First-principles data

| crystal | symmetry | system | method | result | expt. |
|---|---|---|---|---|---|
| HfZr3O8 | R-3m | - | PBEsol | hole eff. mass (directional harmonic avg.) 0.703 m_e | - |
| niobium arsenide | No. 109 | - | RPBE | atomic volume 18 Å³/atom | volume = 17.39 Å³/atom (diffraction) |
| NbMo2WSe8 | No. 25 | - | r2SCAN+D3(BJ) | calculated energy band gap 0.0 eV | - |
| K2TaSbO6 | No. 225 | - | HSE06@PBE | calculated energy band gap 4.6 eV | - |
| HfZrO4 | P-4m2 | +3% uniaxial strain along [110] | GW (G₀W₀@PBE) | calculated energy band gap 5.5 eV | - |
| low quartz (silica) | - | -1% biaxial strain in the (0001) plane | PBEsol | atomic volume 13 Å³/atom | unstrained SiO2 (P3221): volume = 12.55 Å³/atom (diffraction) |
| Cd4S3Te | P3m1 | - | PBEsol | lowest zone-centre optic mode frequency (negative when imaginary) 23.30 1/cm | - |
| tungsten trioxide | No. 63 | -3% uniaxial strain along [100] | PBE | a-axis length 5.353 Å; unit cell dimension b 5.633 Å; length of lattice vector c 7.526 Å; ρ 6.785 g/cm³; longest O bond length in the first coordination shell 1.907 Å; average Poisson strain 0.934 % | unstrained WO3 (P21/c): density = 7.16 g/cm³ (crystalline, approximate) |